monoclinic ordered Cd$_{0.25}$Zn$_{0.75}$O [No. 8] by MACE-MPA-0 (machine-learned potential) → average volume per atom 13.5 A^3/atom
antifluorite potassium sulfide by r2SCAN → average volume per atom 33.9 A^3/atom [expt.: volume 33.65 Å³/atom (diffraction)]
tetragonal ordered ZrGe$_{0.5}$Si$_{0.5}$O$_{4}$ [No. 82] by PBEsol → average volume per atom 10.1 A^3/atom
3C-silver by EAM (force field) → average volume per atom 17.1 A^3/atom [expt.: volume 16.87 Å³/atom (diffraction)]
monoclinic Zr$_{2}$N$_{2}$O [No. 8] by MACE-MPA-0+D3(BJ) (machine-learned potential) → average volume per atom 12.3 A^3/atom
orthorhombic ordered Sn$_{0.5}$Ge$_{0.5}$O$_{2}$ [No. 47] by r2SCAN → average volume per atom 10.8 A^3/atom
zinc-blende gallium antimonide by PBE → average volume per atom 30.5 A^3/atom
orthorhombic K-Ag-Bi compound K$_{2}$AgBi [No. 63] by PBEsol → average volume per atom 34.4 A^3/atom [expt.: K2AgBi (C2221): volume 35.01 Å³/atom (diffraction)]
Be2TeSe [P-4m2] by PBEsol → average volume per atom 19.4 A^3/atom
monoclinic copper(II) bromide (CuBr$_{2}$) [No. 12] by PBE+D3(BJ) → average volume per atom 24.5 A^3/atom [expt.: volume 25.58 Å³/atom (293 K, diffraction)]
delta-Al$_{3}$Ni$_{2}$ by PET-OMat-S (machine-learned potential) → average volume per atom 13.8 A^3/atom
cubic CSn$_{7}$ [No. 215] by PBEsol → average volume per atom 29.2 A^3/atom
tetragonal Fe-Ag compound FeAg [No. 123] by PBEsol → average volume per atom 14.2 A^3/atom
MgCdZnO3 [P3m1] by PBE → average volume per atom 13.7 A^3/atom
monoclinic ordered Sn$_{0.25}$Ge$_{0.75}$ [No. 8] by PBE → average volume per atom 27.0 A^3/atom
trigonal Sr$_{3}$Zn$_{6}$AsP$_{2}$Sb$_{3}$ [No. 157] by revPBE → average volume per atom 25.7 A^3/atom
monoclinic ZrPtS$_{2}$Se$_{2}$ [No. 6] by r²SCAN+D3(BJ) → average volume per atom 21.8 A^3/atom
rhombohedral HfSiC$_{2}$ [No. 160] by PBE → average volume per atom 13.3 A^3/atom
HfZrTiN3 [Fmm2] by PBEsol → average volume per atom 10.9 A^3/atom
WTiS4 [Imma] by PBEsol → average volume per atom 17.6 A^3/atom
monoclinic zirconium vanadium sulfide ZrVS$_{4}$ [No. 10] by PBE+D3(BJ) → average volume per atom 18.8 A^3/atom
trigonal Co-Ni-Al compound CoNi$_{2}$Al$_{3}$ [No. 164] by PBE → average volume per atom 12.0 A^3/atom
hexagonal FeGe [P6/mmm] by PBEsol → average volume per atom 13.9 A^3/atom [expt.: FeGe (P213): volume 12.89 Å³/atom (diffraction)]
monoclinic ordered Sn$_{0.5}$SiGe$_{1.5}$N$_{4}$ [No. 6] by PBEsol → average volume per atom 12.4 A^3/atom
orthorhombic copper antimony disulfide (CuSbS$_{2}$) [No. 31] by PET-MAD-S 1.6 (machine-learned potential) (remark: doubtful: it relaxed to a cell whose proportions differ from the given one's by over 8%) → average volume per atom 22.6 A^3/atom [expt.: CuSbS2 (Pnma): volume 20.69 Å³/atom (diffraction)]
Sr2ZrTiO6 [Pmm2] by SevenNet-l3i5 (machine-learned potential) → average volume per atom 13.8 A^3/atom
rhombohedral yttrium indium aluminum oxide YInAl$_{2}$O$_{6}$ [No. 146] by MACE-MPA-0 (machine-learned potential) → average volume per atom 11.3 A^3/atom
hexagonal calcium silver phosphide CaAgP [No. 189] by r2SCAN → average volume per atom 19.9 A^3/atom [expt.: volume 19.93 Å³/atom (diffraction)]
orthorhombic titanium niobium germanide TiNbGe$_{4}$ [No. 22] by PET-OMAD-S (machine-learned potential) → average volume per atom 15.7 A^3/atom
tetragonal magnesium tin sulfide MgSnS$_{2}$ [No. 123] by PET-OMAD-S (machine-learned potential) → average volume per atom 20.9 A^3/atom
SnZrSi2O8 [Pmmm] by PBEsol → average volume per atom 10.4 A^3/atom
ferroelectric lithium niobate [No. 161] by PBE → average volume per atom 10.9 A^3/atom [expt.: volume 10.55 Å³/atom (diffraction)]